## Pb₆SSeTe₄ (Cmmm)
GFN1-xTB (tight binding) results
volume: 28.2 Å³ per atom

## MnFe2Ni (P4/mmm)
LDA results
remark: doubtful
density of states within about 0.2 eV of the Fermi level: 1.194 states/eV per atom
mean Fermi velocity: 2.966 10⁵ m/s
spin polarisation near the Fermi level: 0.93 %
largest spin moment on one atom: 1.484 μB
shear modulus (Hill average): 141.9 GPa
Young's modulus (Hill average): 360.4 GPa

## AgCu2Sn (Pmmn)
PET-MAD-S 1.6 (machine-learned potential) results
remark: without LO-TO splitting
highest zone-center phonon frequency: 187 cm⁻¹

## hcp Ni
LDA results
density of states within about 0.2 eV of the Fermi level: 1.952 states/eV per atom
spin polarisation near the Fermi level: -81.79 %
largest spin moment on one atom: 0.575 μB
measured: Ni (Fm-3m): ordered moment 0.6 μB (for Ni, reduced to saturation at 0 K)

## CdI2-type Cl₂Mg, two-dimensional crystal, 2L
rVV10 results
mean distance to the nearest neighbour: 2.522 Å
height between the outermost atoms: 8.575 Å
mean spacing of the layers: 5.812 Å

## Al₂CuMg (Cmcm), Cd_Mg, 1/12 substitution
PET-OMat-S (machine-learned potential) results
substitution energy: 0.62 eV

## O₄TiV(100) surface (P-42₁m), thickness t = 4.6 Å
PET-OMat-S (machine-learned potential) results
surface energy: 0.69 J/m²

## Na3As-type Na₃Sb(0001) surface, thickness t = 14.3 Å
PBE+D3 results
electron affinity: 1.70 eV
measured: Na3Sb (hexagonal, P63/mmc): electron affinity 2.5 eV (n-type)

## NbP(110) surface (I4₁md), thickness t = 8.2 Å
revTPSS results
ionization potential: 3.91 eV

## Zr3NbO8 (Pmm2), neutral O vacancy (site 2 of 6), 24-atom cell
LDA results
remark: doubtful
density of states within about 0.4 eV of the Fermi level: 0.321 states/eV per atom

## rutile O₂Sn(100) surface (P4₂/mnm), thickness t = 4.8 Å
PBE results
ionization potential: 8.03 eV
measured: O2Sn (rutile, P42/mnm): ionisation energy 8.5 eV

## O₄ScTa (Cmmm), neutral V_Sc, 24 atoms per supercell
PBE results
net spin moment of the cell: 2.91 μB
largest spin moment on one atom: 0.413 μB